- trigonal Hf1 N3 Zr2 (P-3m1, trigonal): r2SCAN meta-GGA crystal density 9.38 g/cc, E_hull (compound itself excluded from the hull) 31 meV atom⁻¹, density of states at the Fermi energy 0.31 per eV per atom
- ZrAl4C4 (P-3m1): GGA-PBEsol PBEsol (∂P/∂T)_V at room temperature 3.23 MPa/K
- rhombohedral Hg1 Na4 Sb1 Tl1 (R3m, rhombohedral): r2SCAN meta-GGA cell volume per atom 28 Å^3/atom
- PuNi3-type ThFe3: r2SCAN meta-GGA cell volume per atom 16 Å^3/atom; vs measured: volume = 16.27 Å³/atom (diffraction)
- monoclinic O6 Se2 Ti1 (P21/c, monoclinic): r2SCAN meta-GGA magnetic moment 0.0 μB per atom
- KNa4H4F (I4/m): HSE06 hybrid DFT calculated band-gap energy 5.0 eV
- tetragonal Ag1 Cu1 Lu2 Te4 (P-4, tetragonal): HSE06 hybrid DFT calculated min. direct gap 1.42 eV
- orthorhombic N1 O1 P1 (Ima2, orthorhombic): HSE06 hybrid DFT (remark: without LO-TO splitting) top zone-centre optical mode 1448 cm⁻¹
- KI2Cl (P2/m): r2SCAN+rVV10 lowest optical phonon frequency at Γ 40 cm⁻¹, maximum phonon frequency ω_max at Γ (with NAC) 203 cm⁻¹
- rhombohedral Al1 Ni1 Si2 (R-3m, rhombohedral): r2SCAN+rVV10, from the Fermi surface mean plasma energy ħω_p 4.12 eV
- Li8SnO6 (Cm): r2SCAN meta-GGA m_e* 0.63 m_e
- orthorhombic Ag1 K2 Nb1 O4 (Pmm2, orthorhombic): r2SCAN meta-GGA calculated min. direct gap 2.65 eV